We ran r2SCAN+rVV10 on orthorhombic ordered W0.75Mo0.25S2 in Pmm2, no. 25 and found that its theoretical maximum bandgap in the neighbourhood of the Fermi energy is 1.034 eV and its theoretical occupied-unoccupied gap is 1.034 eV. Measurements on W0.75Mo0.25S2 (alloy, P63/mmc) find a band gap of 2.27 eV (1 layer, 300 K, scanning tunnelling spectroscopy).

We ran rev-vdW-DF2+U on a F-for-O substitution (site 5 of 6) in orthorhombic ordered Hf0.25Ti0.75O2 in Amm2, no. 38 (doped with 12.5% fluorine) and found that its theoretical maximum bandgap in the neighbourhood of the Fermi energy is 2.454 eV and its theoretical occupied-unoccupied gap is 0.126 eV.

When a Ge-for-Si substitution in willemite-II silicon nitride in I-43d, no. 220 (1-in-12 replacement) is calculated with PW91, the theoretical maximum bandgap in the neighbourhood of the Fermi energy is 3.700 eV and the theoretical occupied-unoccupied gap is 3.700 eV. As measured, undoped Si3N4 (amorphous) has a band gap of 5.0 eV (298 K).

When rhombohedral GeSb2Se4 in R3m, no. 160 is calculated with rSCAN, the theoretical maximum bandgap in the neighbourhood of the Fermi energy is 0.341 eV and the theoretical occupied-unoccupied gap is 0.341 eV.

When YSi2TaO8 in I-4 is calculated with PBE0@PBE, the theoretical maximum bandgap in the neighbourhood of the Fermi energy is 6.062 eV and the theoretical occupied-unoccupied gap is 6.062 eV.

We ran HSE on a Zn-for-B substitution in zinc-blende boron phosphide (1-in-27 replacement) and found that its theoretical maximum bandgap in the neighbourhood of the Fermi energy is 1.475 eV and its theoretical occupied-unoccupied gap is 0.000 eV. Experimentally, undoped BP (zinc blende, F-43m) has a band gap of 2.0 eV.

When N substituting for O (site 4 of 4) in HfZrO4 in P21/m (6.25% N) is calculated with PBE0@PBE, the theoretical maximum bandgap in the neighbourhood of the Fermi energy is 3.376 eV, the theoretical occupied-unoccupied gap is 2.183 eV, the M_tot per cell is 1 μB and the highest spin moment of any atom is 0.223 μB.

We ran vdW-DF-cx on a P-for-As substitution in a sheet of WAsBr (biaxially strained in plane by +2%, doped at 1 in 12) and found that its theoretical maximum bandgap in the neighbourhood of the Fermi energy is 0.726 eV and its theoretical occupied-unoccupied gap is 0.726 eV.

We ran GGA-PBEsol on a Zn-for-Ga substitution in monoclinic ordered LiGa0.5Al0.5O2 in C2/m, no. 12 (1-in-4 replacement) and found that its theoretical maximum bandgap in the neighbourhood of the Fermi energy is 4.389 eV and its theoretical occupied-unoccupied gap is 0.000 eV.

We ran mBJ on a C-for-N substitution (site 1 of 5) in rhombohedral GaB4N5 in R3m, no. 160 (doped with 6.67% carbon) (remark: doubtful) and found that its theoretical maximum bandgap in the neighbourhood of the Fermi energy is 1.420 eV.

When a Sn-for-As substitution (site 2 of 3) in monoclinic ordered In0.5Al0.5P0.5As0.5 in Pm, no. 6 (1-in-6 replacement) is calculated with PBE0, the theoretical maximum bandgap in the neighbourhood of the Fermi energy is 0.666 eV and the theoretical occupied-unoccupied gap is 0.000 eV.

We ran PBE0@PBE on monoclinic ordered Bi2S1.5Te1.5 in Cm, no. 8 and found that its theoretical maximum bandgap in the neighbourhood of the Fermi energy is 1.029 eV and its theoretical occupied-unoccupied gap is 1.029 eV. As measured, Bi2S1.5Te1.5 (alloy, R-3m) has a band gap of 0.2 eV (ARPES at 10-80 K).